CaMnBi₂ intermetallic in P4/nmm, No. 129, under biaxial strain of -3% in the (110) plane; LDA (VWN); theoretical band gap: 0.00 eV; vs experiment: unstrained CaMnBi2 (P4/nmm): band gap 0 eV (a metal, no gap)
1T-zirconium diselenide in P3̄m1, No. 164; optB88-vdW; theoretical band gap: 0.29 eV; vs experiment: band gap 1.18 eV
BST50 in R3m, No. 160, under biaxial strain of +2% in the (0001) plane; r2SCANh; theoretical band gap: 3.49 eV; vs experiment: Ba0.5Sr0.5TiO3 (alloy, Pm-3m): optical gap 3.96 eV (film)
barium strontium hafnium oxide (BaSrHf₂O₆) in P4/mmm, No. 123, uniaxial strain ∥ [001]: +1%; DFT (LDA); theoretical band gap: 3.54 eV
GeSe, sheet, +0.5% biaxial strain in its plane; DFT (LDA); theoretical band gap: 2.17 eV
BaLaO₆RuSr in R3, No. 146, under biaxial strain of -4.5% in the (0001) plane; DFT-PBE; theoretical band gap: 0.38 eV
Al₂AsB₂N₃ in Pmm2, No. 25; optB88-vdW; theoretical band gap: 1.22 eV
Ga2SSeTe, sheet, on the lattice of Sb2SSeTe; DFT-PBEsol; theoretical band gap: 0.00 eV
tin monoxide in Pmn2₁, No. 31; hybrid DFT (HSE06); theoretical band gap: 2.18 eV; vs experiment: SnO (P4/nmm): band gap 0.7 eV (indirect, approximate)
GeSi2C2Sn in P3m1, +1.6% uniaxial strain along [11-20]; DFT (r2SCAN); theoretical band gap: 0.00 eV
Al2SeS in P3m1; hybrid DFT (HSE06); theoretical band gap: 2.01 eV
gallium aluminum arsenide (GaAlAs₂) in P3m1, No. 156; r2SCAN+D3(BJ); theoretical band gap: 1.23 eV